| Compound | Symmetry | Case | experimental value | Method | Remark | Result |
|---|---|---|---|---|---|---|
| La2CrO4 | I4/mmm | - | - | GGA-PBEsol | doubtful: it includes the strain energy of another functional's geometry | formation energy -2.85 eV/atom |
| B2 HfCo | - | - | - | MS2 | not the ground state; doubtful | magnetic moment 0.50 μB/atom |
| Sn2GeTe3 | P-3m1 | +2.4% [1-100] uniaxial strain | - | DFT-LDA | - | volume 28.5 Å³/atom |
| ordered HgS0.25Se0.25Te0.5 | P-42m | - | - | GGA-PBEsol | - | calculated band gap 0.00 eV |
| InAs | P63/mmc | - | InAs (F-43m): shear modulus = 28 GPa, Young's modulus = 76 GPa (polycrystal), Poisson's ratio = 0.28 (polycrystal), longitudinal speed of sound = 4.2 km/s, transverse speed of sound = 2.35 km/s | PET-MAD-S 1.6 (machine-learned potential) | - | shear modulus (Hill average) 14.10 GPa; Young's modulus (Hill average) 39.52 GPa; energy relative to the zinc blende structure 295.6 meV/atom; Poisson's ratio (Hill average) 0.402; longitudinal speed of sound in a polycrystal 3.560 km/s; transverse speed of sound in a polycrystal 1.444 km/s |
| NaSbF6 | Fm-3m | -0.8% [110] uniaxial strain | - | GGA-PBEsol | doubtful | hole mass (harmonic mean over directions) 5.278 m_e |
| ordered In0.125Ga0.625Al0.25Sb | Cm | - | - | GGA-PBEsol | - | volume 29.5 Å³/atom |
| ordered Cs0.6Rb0.4Cl | P4/mmm | - | - | DFT-LDA | doubtful: it includes the strain energy of another functional's geometry | formation energy -2.10 eV/atom |
| Pt | Fm-3m | - | C44 = 76.5 GPa (single crystal, 300 K), Poisson's ratio = 0.38 (293 K), longitudinal speed of sound = 3.96 km/s (polycrystal, 293 K), transverse speed of sound = 1.79 km/s (ultrasonic), Debye temperature = 225 K (fcc, 298 K) | GGA-PBEsol | - | elastic constant C44 76.95 GPa; Poisson's ratio (Hill average) 0.395; longitudinal speed of sound in a polycrystal 4.199 km/s; transverse speed of sound in a polycrystal 1.752 km/s; elastic Debye temperature 239.4 K |
| AgMg2GaS4 | Pmn21 | - | - | PBEsol+D3(BJ) | doubtful: it includes the strain energy of another functional's geometry | formation energy -1.02 eV/atom |
| B2 FeCo | Pm-3m | - | volume = 11.66 Å³/atom (diffraction) | GGA-PBE | - | volume 11.5 Å³/atom |
| ordered Si0.5Ge0.5 | Imm2 | - | Si0.5Ge0.5 (diamond-type random alloy, Fd-3m): highest zone-centre phonon = 490 cm⁻¹ (film, 300 K, Raman scattering) | Tersoff (force field) | without LO-TO splitting | highest zone-center phonon 515 cm-1 |
| ordered Hf0.5Ti0.5SSe | - | nanosheet, uniaxial strain of +0.8% parallel to the shortest primitive vector | - | PBEsol+SOC | doubtful | work function 5.45 eV |
| TlO4Cl | F-43m | -1.5% (001) biaxial strain | unstrained TlO4Cl (F-43m): volume = 18.36 Å³/atom (diffraction) | GGA-PBE | - | volume 19.5 Å³/atom |
| ordered Sn0.25Ge0.25Si0.5O2 | Cmm2 | +3.6% [100] uniaxial strain | - | GW (G0W0@PBE) | - | calculated smallest direct gap 4.404 eV |
| ordered HgSe0.5Te0.5 | P-4m2 | -1.5% [001] uniaxial strain | - | Stillinger-Weber (force field) | - | energy relative to the unstrained cell 0.718 meV/atom; uniaxial stress, positive in tension -0.492 GPa |
| Sr2BiH | P4/mmm | - | - | HSE | doubtful: the step to a band edge, which was taken from another method's bands, may not hold here | calculated band gap 0.38 eV |
| Sn4PtS10 | P-3m1 | - | - | rev-vdW-DF2 | - | formation energy -0.50 eV/atom |
| HfSn3S8 | R-3m | +1.5% (0001) biaxial strain | - | PET-OMAD-S (machine-learned potential) | - | energy relative to the unstrained cell 3.123 meV/atom; mean in-plane stress, positive in tension 1.370 GPa |
| NiHI | P63/mmc | -0.75% [0001] uniaxial strain | - | GGA-PBE | - | energy relative to the unstrained cell 0.425 meV/atom; uniaxial stress, positive in tension -0.935 GPa |
| NiCu | Fdd2 | - | - | GGA-PBE | - | largest spin moment on one atom 0.224 μB |
| PbSiO3 | Pm-3m | - | - | revPBE | - | Poisson's ratio (Hill average) 0.244; longitudinal speed of sound in a polycrystal 6.146 km/s; transverse speed of sound in a polycrystal 3.575 km/s; elastic Debye temperature 534.5 K |
| Ag2CuSn | Pmm2 | -1% [001] uniaxial strain | - | GGA-PBE | - | density of states within about 0.2 eV of the Fermi level 0.266 states/eV per atom |
| Sr3CoRhO6 | C2/c | - | - | PBE+U | - | lattice constant a 9.301 Å; lattice constant b 9.656 Å; lattice constant c 6.753 Å; β of the conventional cell 92.90 ° |